Simulation summary

formula & space group & expt. & functional & remark & result \\
\hline
TlY2Cl7 & R3 & TlY2Cl7 (phase not stated): density 3.77 g/cm³ (single crystal, 5% Ce-doped) & DFT-HSE06 & - & computed direct gap E_g^dir 5.63 eV; mass density 3.44 g cm⁻³; decomposition energy ΔE_d (compound minus competing phases) 12 meV atom⁻¹ \\
CrTc & Pm-3m & - & DFT-r2SCAN & - & E_f 0.1 eV/atom \\
TlSc2F7 & I4/mmm & - & DFT-r2SCAN & - & volume 14 A^3/atom \\
CsRbAgF6 & #119 & - & DFT-r2SCAN & - & E_f -2.0 eV/atom \\
BiTe2Br4 & #2 & - & r2SCAN+D4 & - & E_f -0.5 eV/atom \\
ScIr3B2 & #191 & - & DFT-r2SCAN & - & mass density 13.85 g cm⁻³; E_coh 6.98 eV/atom; DOS(E_F) 0.15 per eV per atom \\
Mn5FeC3 & P2/m & - & DFT-r2SCAN & - & E_f 0.0 eV/atom \\
LiDySe2 & #166 & - & DFT-HSE06 & 4f levels left out & computed direct gap E_g^dir 3.54 eV \\
MnCl3 & R-3c & - & r2SCAN+rVV10 & - & mass density 3.17 g cm⁻³; decomposition energy ΔE_d (compound minus competing phases) 71 meV atom⁻¹; E_coh 3.19 eV/atom \\
AgFe2VO6 & #5 & - & DFT-PBE & - & magnetization M 0.0 Bohr magnetons per atom \\
Rb4MnSeCl4 & P3m1 & - & r2SCAN+rVV10 & - & volume 32 A^3/atom \\
SrEuGa4H4 & P-3m1 & - & DFT-r2SCAN & - & mass density 5.71 g cm⁻³; decomposition energy ΔE_d (compound minus competing phases) 2 meV atom⁻¹; E_coh 2.99 eV/atom; DOS(E_F) 0.07 per eV per atom \\
FeGa3O6 & #8 & - & DFT-r2SCAN & - & mass density 5.58 g cm⁻³; decomposition energy ΔE_d (compound minus competing phases) 88 meV atom⁻¹; E_coh 4.92 eV/atom \\
Li2O & Fm-3m & - & r2SCAN0 & - & magnetization M 0.0 Bohr magnetons per atom \\
Pd6Sn2Si & #189 & - & DFT-r2SCAN & - & volume 16 A^3/atom \\
Ag3AuTe2 & #2 & Ag3AuTe2 (cubic petzite, I4132): band gap 0.58 eV (powder, 300 K, UV-Vis-NIR diffuse reflectance) & DFT-HSE06 & - & computed direct gap E_g^dir 0.95 eV \\